Computed values

Fe2PdMn6 (space group C2/m, #12), +1.6% (001) biaxial strain; MACE-MPA-0 (machine-learned potential) (remark: not the ground state); volume per atom: 12.2 Å3/atom
ScAl2Ga2N5 (space group Imm2, #44), ordered Imm2 structure with 40% unlike-atom pairs; MACE-MPA-0 (machine-learned potential); volume per atom: 11.8 Å3/atom
Gd2CN2O2 (space group P-3m1, #164); DFT-r2SCAN; volume per atom: 14.5 Å3/atom
Cs2NiF5 (space group P4/mmm, #123); r2SCAN+rVV10; volume per atom: 20.2 Å3/atom
BaAu2Si (space group R3m, #160); MACE-MPA-0 (machine-learned potential); volume per atom: 25.9 Å3/atom
rock-salt scandium mononitride (space group Fm-3m, #225), +1.5% (110) biaxial strain; DFT-HSE06; volume per atom: 11.6 Å3/atom; vs observed: unstrained ScN (Fm-3m): volume 11.46 Å³/atom (diffraction)
Sc2CoSn (space group P4/mmm, #123); DFT-PBEsol; volume per atom: 18.3 Å3/atom
ordered Mg0.5Zn0.5S (space group P-4m2, #115), -0.75% (001) biaxial strain; SCAN; volume per atom: 20.7 Å3/atom
ordered CdSe0.5Te0.5 (space group R3m, #160); Stillinger-Weber (force field); volume per atom: 30.7 Å3/atom
Pb4Ge7C5 (space group Pm, #6); DFT-PBEsol; volume per atom: 19.2 Å3/atom
Mn2CoSi (space group F-43m, #216); DFT (LDA); volume per atom: 10.4 Å3/atom
Ga3Al5N7P (space group P3m1); DFT-r2SCAN; volume per atom: 11.7 Å3/atom
VPt3Se5Te3 (space group P3m1, #156); r2SCAN+rVV10; volume per atom: 22.4 Å3/atom
L12 FePd3 (space group Pm-3m, #221), opposite spins on successive (001) layers; DFT-r2SCAN; volume per atom: 14.4 Å3/atom
NbW2MoS8 (space group P3m1, #156), uniaxially strained by -1.2% along [1-100]; GFN1-xTB (tight binding) (remark: doubtful: it relaxed to a cell whose proportions differ from the given one's by over 8%); volume per atom: 16.9 Å3/atom
TaNbSe (space group P4mm, #99); r2SCAN+D3(BJ); volume per atom: 18.7 Å3/atom
NaAlSiTe4 (space group I-4); DFT-r2SCAN; volume per atom: 35.1 Å3/atom
CuPdNi2Al2 (space group Amm2, #38); DFT-r2SCAN; volume per atom: 12.4 Å3/atom
TaNb (space group P4/nmm); r2SCAN+SOC; volume per atom: 18.0 Å3/atom
SiC (carborundum) (space group P3m1, #156); DFT (LDA); volume per atom: 10.4 Å3/atom; vs observed: SiC (R3m): volume 10.35 Å³/atom (diffraction)
IrSb (space group Fm-3m, #225); DFT (LDA); volume per atom: 18.9 Å3/atom
α-N (space group Pa-3); rVV10; volume per atom: 20.3 Å3/atom
Cr5B3 (space group I4/mcm, #140), at p = 12 GPa; DFT-HSE06; volume per atom: 8.5 Å3/atom; vs observed: Cr5B3 (I4/mcm) at ambient pressure: volume 9.91 Å³/atom (diffraction)
CoCu15 (space group P-6m2, #187); HSE12s; volume per atom: 12.3 Å3/atom